[sX-LDA] CaZnOS in P63mc: calculated bandgap = 3.6 eV [expt.: band gap = 3.7 eV (experimental value quoted from Sambrook et al. 2007)]
[r2SCAN] CaCoAuSiGe in P-4m2, 4 + 4 superlattice: calculated bandgap = 0.0 eV
[PBEsol+DMFT] Ni2Sn2Al in P-3m1: calculated bandgap = 0.0 eV
[HSE06] LiIn2AsS2 in I-4m2: calculated bandgap = 1.6 eV
[HSE06] TiGaRuIr in R-3m, 4 + 4 superlattice: calculated bandgap = 0.0 eV
[r2SCAN] Cs2BiSbS4 in R3m, 1 + 1 superlattice: calculated bandgap = 0.9 eV
[rev-vdW-DF2] InGaSe3 in R3m: calculated bandgap = 0.2 eV
[PBEsol] UNiP2 in P4/nmm: calculated bandgap = 0.0 eV
[HSE06] Cs2HfF4Br2 in C2/m (remark: doubtful: it relaxed to a cell whose proportions differ from the given one's by over 8%): calculated bandgap = 6.1 eV
[N12-SX] SrAuBi in P63mc: calculated bandgap = 0.0 eV
[HSE06] InSn in P-3m1, 4 + 4 superlattice: calculated bandgap = 0.0 eV [expt.: InSn (phase not stated): band gap = 0 eV (a metal, no gap)]
[LDA (VWN)] B2AsP in Pmc21: calculated bandgap = 0.8 eV
[HSE06] In2Se2TeS in Cm, 1 + 1 superlattice: calculated bandgap = 0.8 eV
[HSE06] NbVC2 in Pmmn, 2 + 2 superlattice: calculated bandgap = 0.0 eV
[rev-vdW-DF2] NbAs2 in C2/m: calculated bandgap = 0.0 eV [expt.: band gap = 0 eV (a metal, no gap)]
[vdW-DF3-opt2] LaCuHgAu in Amm2, 1 + 1 superlattice: calculated bandgap = 0.0 eV
[PBEsol] Pt2Cu3Ag3 in R-3m, 2 + 2 superlattice: calculated bandgap = 0.0 eV
[r2SCAN+SOC] Pt5Pb in Cmmm: calculated bandgap = 0.0 eV
[PBEsol0] MgSiO3 post-perovskite: calculated bandgap = 7.7 eV [expt.: MgSiO3 (enstatite, Pbca): band gap = 8.8 eV (300 K, normal-incidence specular reflectance)]
[LDA] Nb2Cu in I4/mcm: calculated bandgap = 0.0 eV
[r2SCAN] Ba2H2O2BrCl in P3m1, 1 + 1 superlattice: calculated bandgap = 5.1 eV
[HSE12s] Zr2SnPt in C2/m, 4 + 4 superlattice: calculated bandgap = 0.0 eV
[BEEF-vdW] HfZrSe2Te2 in P-3m1, 2 + 2 superlattice: calculated bandgap = 0.0 eV
[r2SCAN] FePt4Pd3 in I4/mmm: calculated bandgap = 0.0 eV
[PBEsol] TiMn2B in Cmcm: calculated bandgap = 0.0 eV
[rev-vdW-DF2] BaCa2Zn2Cd2 in R-3m: calculated bandgap = 0.0 eV
[PBEsol] Rb4CuAgP2 in Amm2, 2 + 2 superlattice: calculated bandgap = 1.0 eV
[r2SCAN+SOC] MgCdY6Al4 in P4/mmm, 2 + 2 superlattice: calculated bandgap = 0.0 eV
[HSE06] MnNiS2 in P-4m2: calculated bandgap = 0.0 eV
[HSE06+D3] PNBrCl in Cm, 2 + 2 superlattice: calculated bandgap = 5.0 eV
[PBEsol] MnFeCo in Cmme, 2 + 2 superlattice: calculated bandgap = 0.0 eV
[HSE06+D3] Mg2Ga2S5, 2D sheet, two layers, parallel, S over a deeper S: calculated bandgap = 2.5 eV